Calculated properties

With MACE-MPA-0 (machine-learned potential), we obtain for orthorhombic CoNb (space group Pmma) a formation energy of -0.09 eV/atom.

With DFT-PBEsol, we obtain for epsilon-FeSi (space group P213) (-1.5% biaxial strain in the (110) plane) an onset of strong absorption (10 per μm) of 0.214 eV, a reflectance at 589 nm of 44.78 %, a refractive index at 589 nm of 3.626, an extinction coefficient at 589 nm of 2.206, a refractive index at 193 nm of 2.909 and an extinction coefficient at 193 nm of 2.380.

With DFT-PBEsol, we obtain for tetragonal HfPb4Ba2O8 (space group I4/mmm) a volume of 18.6 Å³/atom.

Calculations on α2-trititanium aluminide (-0.5% biaxial strain in the (11-20) plane) with DFT (r2SCAN) yield an energy relative to the unstrained cell of 0.560 meV/atom and a mean in-plane stress, positive in tension of -1.122 GPa.

Calculations on MgLa3Ce3Sn (space group P-4m2) (+3% biaxial strain in the (110) plane) with SevenNet-l3i5 (machine-learned potential) yield an energy relative to the unstrained cell of 8.524 meV/atom and a mean in-plane stress, positive in tension of 1.470 GPa.

With DFT-PBEsol, we obtain for cubic VSrO3 (space group Pm-3m) (+0.5% uniaxial strain along [110]) (remark: doubtful) a net magnetic moment of 0.06 μB/atom.

With DFT-PBEsol, we obtain for tetragonal Al4Pd3AgSr2 (space group P-4m2) a formation energy of -0.61 eV/atom.

With DFT (LDA), we obtain for hexagonal WTaS4 (space group P-6m2) (remark: doubtful: it includes the strain energy of another functional's geometry) a formation energy of -1.11 eV/atom.

With DFT (r2SCAN), we obtain for cubic Co2Pu (space group Fd-3m) (remark: doubtful: the cell is unstable against strain in DFT) a longitudinal speed of sound in a polycrystal of 3.615 km/s, a transverse speed of sound in a polycrystal of 1.550 km/s and an elastic Debye temperature of 213.3 K.

With hybrid DFT (HSE06), we obtain for orthorhombic copper zinc germanium selenide (space group Pmn21) (+0.8% biaxial strain in the (100) plane) a calculated smallest direct gap of 0.939 eV. Experimentally, unstrained Cu2ZnGeSe4 (I-4) has a band gap of 1.38 eV (powder, diffuse reflectance).

Calculations on trigonal Pb2BaTe3 (space group P-3m1) (+0.5% biaxial strain in the (0001) plane) with evGW0@PBEsol yield an onset of strong absorption (10 per μm) of 2.276 eV, a reflectance at 589 nm of 40.82 %, a refractive index at 589 nm of 4.535, an extinction coefficient at 589 nm of 0.127, a refractive index at 193 nm of 0.980 and an extinction coefficient at 193 nm of 1.166.

Calculations on cubic antiperovskite SnBa3O (+3% uniaxial strain along [001], other dimensions held) with WC yield an energy relative to the unstrained cell of 6.705 meV/atom and a uniaxial stress, positive in tension of 2.149 GPa.

Calculations on trigonal Al2In4N3Sb3 (space group P3m1) with DFT (r2SCAN) yield a volume of 21.1 Å³/atom.

Calculations on monoclinic Al4RhIr3 (space group P2/m) with PET-MAD-S 1.6 (machine-learned potential) yield a bulk modulus of 196 GPa.

With DFT-PBEsol, we obtain for Ti2MnFeCu2Al2 (space group P-4m2) (on the lattice of Ti2MnFePt2Al2) a net magnetic moment of 0.07 μB/atom.

With DFT-PBEsol, we obtain for Lu2GeSe (space group R-3m) a calculated band gap of 0.00 eV.

Calculations on rhombohedral Ag3RhSr4 (space group R-3m) (on the lattice of Ca4RhAg3) with DFT (r2SCAN) yield an elastic constant C33 of 116.3 GPa, an elastic constant C44 of 21.41 GPa, a Poisson's ratio (Hill average) of 0.350, a longitudinal speed of sound in a polycrystal of 3.901 km/s, a transverse speed of sound in a polycrystal of 1.873 km/s and an elastic Debye temperature of 218.7 K.

With SevenNet-0 (machine-learned potential), we obtain for hexagonal GaEuSi (space group P63/mmc) a formation energy of -0.57 eV/atom.

With DFT (r2SCAN), we obtain for trigonal Cd2BeSe2Te (space group P3m1) a calculated smallest direct gap of 1.437 eV.

Calculations on HfSn3S4Se2Te2 (space group Cm) (-0.8% biaxial strain in the (001) plane) with rev-vdW-DF2 yield a calculated band gap of 0.00 eV.

Calculations on simple cubic tin with rSCAN yield a calculated band gap of 0.00 eV. Measurements on Sn (α (gray tin), Fd-3m) find a band gap of 0.0 eV (zero-gap).

Calculations on orthorhombic Bi2TeO6 (space group Aea2) with PET-OMat-S (machine-learned potential) yield a volume of 14.1 Å³/atom.

Calculations on trigonal NbZr2Hf2S10 (space group P3m1) (at 2 GPa) with r²SCAN+rVV10 yield a calculated band gap of 0.00 eV.

Calculations on rhombohedral Al4In3P4As3 (space group R3m) with MACE-MPA-0 (machine-learned potential) (remark: without LO-TO splitting) yield a highest zone-center phonon frequency of 408 cm-1.